Computed values

LaHfAu2Ga2 in P-6m2 | hybrid DFT (HSE06) | calculated band-gap energy: 0.00 eV
Ti2In5, (100)-cut slab, approximately 10 Å thick, with Zn on the outermost In sites | hybrid DFT (HSE06) | spin polarisation near the Fermi level: -26.32 % | maximum atom-resolved spin moment: 1.477 μ_B
K4H3F in #221, neutral K monovacancy (next to 2 F and 4 H), 32-atom supercell, referenced to the pure elements | DFT (r2SCAN) | ΔE_f: 3.61 eV
Hf6C3N2O in #12 | DFT (PBEsol) | Debye temperature derived from elastic moduli: 524.5 K
WMo3Ru12 in P-6m2, neutral Ru vacancy (next to 3 Mo, 8 Ru and 1 W), 48-atom cell, from the pure elements | hybrid DFT (HSE06) (remark: doubtful: it includes the strain energy of another functional's geometry) | ΔE_f: 3.06 eV
Ba2ZnO3 in C2/c, As substituting for O (site 1 of 4), 1 in 12 | hybrid DFT (HSE06) | calculated ε(lowest unoccupied) − ε(highest occupied): 0.000 eV
LiFeCl4(100) in #82, t_film = 11.1 Å | hybrid DFT (HSE06) | calculated band-gap energy: 3.24 eV
Sb2SeTe2 in P2/m | PET-OMAD-S+D3(BJ) (machine-learned potential) | bulk elastic modulus: 48 GPa; vs experimental value: Sb2SeTe2 (R-3m): bulk modulus 44 GPa (powder, high-pressure X-ray diffraction)
MgRh3In2 in #65 | PET-OMAD-S (machine-learned potential) | average volume per atom: 15.7 Å^3/atom
Ti2Pd2Ag(100) in #127, t_film = 7.4 Å | HISS (remark: doubtful: it includes the strain energy of another functional's geometry) | specific surface energy: 1.97 J/m2
NaDySe2 in #166 | DFT (PBEsol) | net magnetization: 1.25 μ_B/atom
coesite (silicon(IV) oxide) in #15, vanadium incorporated on the Si sublattice (site 2 of 2), 1/8 substitution | DFT (PBEsol) (remark: doubtful) | calculated largest eigenvalue gap in the neighborhood of the Fermi level: 3.218 eV; vs experimental value: undoped SiO2 (phase not stated): band gap 9.0 eV (indirect)
VMo3Ge5Si3 in Pm, neutral Si vacancy (next to 2 Ge, 2 Mo and 2 V), 24-atom cell | DFT (LDA) | density of states within about 0.4 eV of the Fermi energy: 0.502 states/eV per atom
copper indium disulfide(11-20) in #160, t_film = 3.9 Å | DFT (r2SCAN) | mean nearest-neighbour distance: 2.309 Å | separation of the film's two opposite outermost atomic planes: 2.518 Å | smallest interatomic separation: 2.204 Å
Y4SnTe4(010) in #12, t_film = 8.6 Å | r²SCAN+SOC | calculated direct band gap: 0.544 eV
Fr3YLu2S6 in #12 | DFT (PBEsol) | average volume per atom: 27.9 Å^3/atom